Calculated properties

compound  space group  case  measured  functional  remark  result
W2Si3C5  No. 160  uniaxial [0001] strain of -2%  -  PBEsol  -  volume 11 Å³/atom
Al2Ge2O5  No. 164  lattice fixed to that of Sc2Ge2O5  -  rev-vdW-DF2  -  mean distance to the nearest neighbour 2.166 Å; mean distance from the Al site to its 3 nearest neighbours 1.959 Å
HfSnS4  Cmmm  -  -  r2SCAN  -  volume 23 Å³/atom
La2Ag3Pd3Al4  No. 38  -  -  PBE  -  lattice constant a 8.918 Å; lattice constant b 5.424 Å; lattice constant c 9.726 Å; density 7.261 g/cm³; mean distance to the nearest neighbour 2.738 Å; shortest distance from La to its first shell of neighbours 3.031 Å
elpasolite K2NaYF6  -  -  -  HSE06@PBE  -  calculated band gap 8.4 eV
K2TaNbO6  P4/mmm  -2.4% uniaxial strain along [001]  -  PBE  -  energy relative to the unstrained cell 9.532 meV/atom; uniaxial stress, positive in tension -10.14 GPa
2H-SiC  -  -  a = 3.081, c = 5.039 Å (α, wurtzite), density 3.2 g/cm³ (2H wurtzite, single crystal, X-ray density, X-ray diffraction)  PBE  -  lattice constant a 3.098 Å; lattice constant c 5.085 Å; density 3.150 g/cm³; mean distance to the nearest neighbour 1.897 Å
NbWS2Te2  No. 156  uniaxial [1-100] strain of +2.4%  -  PBEsol  -  density of states within about 0.2 eV of the Fermi level 0.639 states/eV per atom
tetragonal MoO2  -  -  -  HSEsol  -  net moment 0.7 μB/atom
BiAlO3  R3m  +3% biaxial strain in the (0001) plane  -  r2SCAN  doubtful  longest distance from O to its first shell of neighbours 2.025 Å
Pd  Fm-3m  -  bulk modulus 189 GPa (fcc, 293 K, adiabatic)  PW91  -  bulk modulus 169 GPa
MgTeO4  No. 63  -  -  HSE06@PBE  -  calculated band gap 3.4 eV
ordered GeS0.5Se0.5  No. 31  -1.2% (010) biaxial strain  unstrained GeS0.5Se0.5 (alloy, Pnma): band gap 1.28 eV (optical absorption)  HSE06@PBE  -  calculated band gap 1.0 eV
K2CuAs  No. 63  -  -  optB88-vdW  -  hole mass (harmonic mean over directions) 2.037 m_e
SrAl2HfO6  Imm2  -  -  LDA  doubtful  hole mass (harmonic mean over directions) 1.191 m_e
LiCH3O3  Pna21  -  a = 9.974, b = 6.41, c = 4.833 Å (single crystal, 110 K, high-resolution single-crystal X-ray diffraction, on the paper's own axes)  PBE+D3(BJ)  doubtful  lattice constant b 6.397 Å